When CrReCo2P2 in Pmn21 is calculated with PET-OMat-S (machine-learned potential), the shear modulus (VRH average) is 110.8 GPa and the VRH Young's modulus is 287.2 GPa.
When FeMnSSe in R3m (at the lattice parameters of MgMnSSe) is calculated with r²SCAN, the total magnetic moment per atom is 2.18 μ_B/atom.
When MgBe₂P₂ in P3̄m1 is calculated with GGA-PBEsol, the V/N is 14.1 A^3/atom.
When Mo is calculated with GGA-PBEsol, the elastic constant C44 is 106.0 GPa, the Poisson's ratio (Voigt–Reuss–Hill average) is 0.306, the longitudinal wave velocity of the polycrystalline aggregate is 6.561 km s⁻¹, the speed of sound (shear waves, polycrystal) is 3.469 km s⁻¹ and the Debye temperature ΘD from the average sound velocity is 464.4 K. Experiment gives it a C44 of 110 GPa (single crystal, 293 K, ultrasonic), a Poisson's ratio of 0.307, a longitudinal speed of sound of 6250 m/s, or 6.25 km/s (298 K), a transverse speed of sound of 3350 m/s (bcc) and a Debye temperature of 460 K (calorimetric, low-temperature specific heat).
We ran MACE-MPA-0+D3(BJ) (machine-learned potential) on TaSbO₅ in Amm2 and found that its shear modulus (VRH average) is 79.71 GPa, its VRH Young's modulus is 209.6 GPa, its Poisson's ratio (Voigt–Reuss–Hill average) is 0.315, its longitudinal wave velocity of the polycrystalline aggregate is 6.760 km s⁻¹, its speed of sound (shear waves, polycrystal) is 3.514 km s⁻¹ and its Debye temperature ΘD from the average sound velocity is 485.1 K.
When BeLa₂Sb₂Se in P6̄m2 is calculated with DFT-LDA, the computed bandgap is 0.36 eV.
We ran GGA-PBE on Ba₂TiSnO₆ in P4/mmm (-1.6% biaxial strain parallel to (100)) and found that its cell length c is 8.040 Å, its ρ_calc is 6.612 g/cm3, its mean NN distance is 2.163 Å, its shortest Ti nearest-neighbour distance is 1.934 Å, its distance from Ti to its farthest first-shell neighbor is 2.077 Å and its out-of-plane strain normal to (100) is 1.154 %.
When Ta4NbC5 in R-3m (-1.5% biaxial strain in the (0001) plane, other dimensions held) is calculated with GGA-PBE, the electronic density of states near the Fermi level (within about 0.2 eV) is 0.342 states/eV per atom, the strain energy is 12.48 meV atom⁻¹ and the half-trace of the in-plane stress tensor (compression negative) is -12.15 GPa.
We ran GGA-PBE on Sr₅Rh₁₂Co₂C₁₀ in Fmmm and found that its maximum local spin moment is 0.000 μB.
When AgInS₂ in I4̄2d (at the lattice parameters of AgInSe₂) is calculated with DFT-LDA (remark: without LO-TO splitting), the top zone-centre optical mode is 269 cm-1.
When CrGa₄ in C2/m (+2% biaxial strain in (001), no Poisson relaxation) is calculated with GGA-PBE, the electronic density of states near the Fermi level (within about 0.4 eV) is 0.500 states/eV per atom, the maximum local spin moment is 2.645 μB, the strain energy is 5.015 meV atom⁻¹ and the half-trace of the in-plane stress tensor (compression negative) is 2.438 GPa.
When K₄CdP₂ in R3̄m is calculated with r²SCAN (remark: doubtful), the εs is 7.8.